1. Ba2PbO4 (Pbam, No. 55): r2SCAN theoretical energy gap 1.38 eV; vs expt.: Ba2PbO4 (I4/mmm): band gap = 1.45 eV (powder, diffuse reflectance)
2. fluorite-type LuH2 (Fm-3m), (110) surface, 8.8 Å film: LDA density of electronic states g(E) within roughly 0.2 eV on either side of the Fermi level 0.244 states/eV per atom
3. MoSSe (P-6m2, No. 187), selenium-site arsenic, substituted fraction x = 1/8: HSE06 (remark: doubtful) net spin magnetic moment per cell 0.500 Bohr magnetons, maximum site-projected spin moment 0.079 Bohr magnetons
4. In2Al2N3P(010) (Cm, No. 8), 5.3 Å thick layer: PBEsol specific surface energy 1.20 J/m2
5. AgAlCl4 (P-1, No. 2): PBE+D3(BJ) (remark: doubtful) harmonic average of the effective mass of holes over crystal directions 3.040 m_0
6. PdNi(11-20) (R-3m, No. 166), 5.4 Å thick layer: PBE ⟨d_NN⟩ 2.500 Å, height difference between the highest and lowest nuclei in the film 4.158 Å, shortest interatomic distance 2.452 Å
7. TiSnS4(110) (Imma, No. 74), 10.2 Å thick layer: HSE06 theoretical energy gap 1.69 eV
8. InGaAlP3(010) (Cm, No. 8), 6.0 Å thick layer: LAK ionization potential (IP) 5.81 eV
9. BaCd2P2 (P-3m1, No. 164), phosphorus-site silicon, substituted fraction x = 1/12: PBE theoretical widest band gap in the vicinity of the Fermi level 0.474 eV, theoretical highest occupied to lowest unoccupied eigenvalue gap 0.000 eV; vs expt.: undoped BaCd2P2 (P-3m1): band gap = 1.51 eV (extrapolated with Varshni's formula, for 0 K, by photoluminescence)
10. MoAlB MAB phase (Cmcm), neutral Mo-on-Al antisite, 30-atom cell, from the pure elements: PBEsol formation enthalpy 1.83 eV
11. Mg3PAs (Pm), Ag substituting for Mg (site 1 of 3), 1 in 18: PBE+D4 (remark: doubtful: it includes the strain energy of another functional's geometry) energy of substitution 1.37 eV
12. Pb4SnSe5(010) (R-3m, No. 166), 6.4 Å thick layer: LDA specific surface energy 0.63 J/m2
13. rock-salt AlN(110), 21.5 Å thick layer: LAK electron affinity (EA) 3.00 eV; vs expt.: AlN (P63mc): electron affinity = 1.9 eV
14. TaTi3Si4 (Pmmm, No. 47), silicon-site arsenic (site 2 of 2), with 25% arsenic: PBE lattice parameter along the a axis 3.606 Å, lattice parameter b 4.628 Å, unit-cell edge length c 7.443 Å, average bond length at the dopant site (12 nearest neighbors) 2.845 Å, relative change in mean atomic volume 3.417 %
15. WMo3SeTe7 (P3m1, No. 156), neutral tellurium vacancy (site 1 of 7), simulation box of 36 atoms: HSE06 theoretical widest band gap in the vicinity of the Fermi level 0.830 eV, theoretical highest occupied to lowest unoccupied eigenvalue gap 0.830 eV, net spin magnetic moment per cell 2 Bohr magnetons, maximum site-projected spin moment 0.804 Bohr magnetons
16. pyrite-type PtSb2: r2SCAN density of electronic states g(E) within roughly 0.4 eV on either side of the Fermi level 0.129 states/eV per atom
17. CdZnNbVO7 (P1): r2SCAN (remark: doubtful: it includes the strain energy of another functional's geometry) formation energy from the elements -2.23 eV atom⁻¹
18. PtCu (P4mm, No. 99): LDA density of electronic states g(E) within roughly 0.2 eV on either side of the Fermi level 0.759 states/eV per atom
19. CdZn3O4 (Pm, No. 6), zinc-site silver (site 2 of 3), -1.5% biaxial strain in the (001) plane (indexed on the ordered cell), 1 in 12: PBE net spin magnetic moment per cell 1 Bohr magnetons, maximum site-projected spin moment 0.273 Bohr magnetons
20. In4GaAlP6 (P1): PBEsol lattice parameter along the a axis 4.051 Å, lattice parameter b 8.102 Å, unit-cell edge length c 9.077 Å
21. chalcopyrite ZnGeAs2, neutral germanium interstitial, 32-atom host supercell, chemical potentials taken from the elemental phases: PBE formation enthalpy 2.67 eV
22. Pt5PdSi3 (C2), (100) surface, 18.4 Å film: PBE ⟨d_NN⟩ 2.451 Å, height difference between the highest and lowest nuclei in the film 16.36 Å, shortest interatomic distance 2.397 Å
23. In2Ga3AlN6 (P3m1, No. 156), neutral nitrogen vacancy (site 3 of 6), simulation box of 48 atoms: HSE06 theoretical highest occupied to lowest unoccupied eigenvalue gap 0.000 eV
24. orthorhombic CsPbBr3(010) (Pnma, No. 62), 4.7 Å thick layer: PBE ionization potential (IP) 6.34 eV; vs expt.: CsPbBr3 (orthorhombic perovskite, Pnma): ionisation energy = 5.3 eV (polycrystalline film, measured in air, photoelectron spectroscopy in air)
25. PbCdTe2 (R-3m), (11-20) surface, 4.4 Å film: optB86b-vdW (remark: doubtful: it includes the strain energy of another functional's geometry) specific surface energy 0.31 J/m2
26. TaSe2 (P63/mmc): PBE+D3(BJ) density of electronic states g(E) within roughly 0.2 eV on either side of the Fermi level 0.816 states/eV per atom
27. SnSiC2(11-20) (P3m1, No. 156), 6.7 Å thick layer: PET-OMat-S (machine-learned potential) specific surface energy 1.60 J/m2
28. Tl3AsSe3(11-20) (R3m, No. 160), 9.8 Å thick layer: PBEsol ⟨d_NN⟩ 2.663 Å, height difference between the highest and lowest nuclei in the film 8.553 Å, shortest interatomic distance 2.378 Å
29. Hf2TiSnS8, atomically thin sheet: HSEsol ionization potential (IP) 6.90 eV
30. Sc3AlN4 (P2/c): HSE06 theoretical energy gap 1.40 eV
31. KHInBP2O9 (P-1, No. 2): SevenNet-l3i5 (machine-learned potential) average volume per atom 12.6 A^3/atom
32. In4YGaAl6N12 (P1, No. 1), neutral nitrogen vacancy (site 2 of 12), simulation box of 24 atoms: PBEsol theoretical widest band gap in the vicinity of the Fermi level 1.663 eV, theoretical highest occupied to lowest unoccupied eigenvalue gap 0.000 eV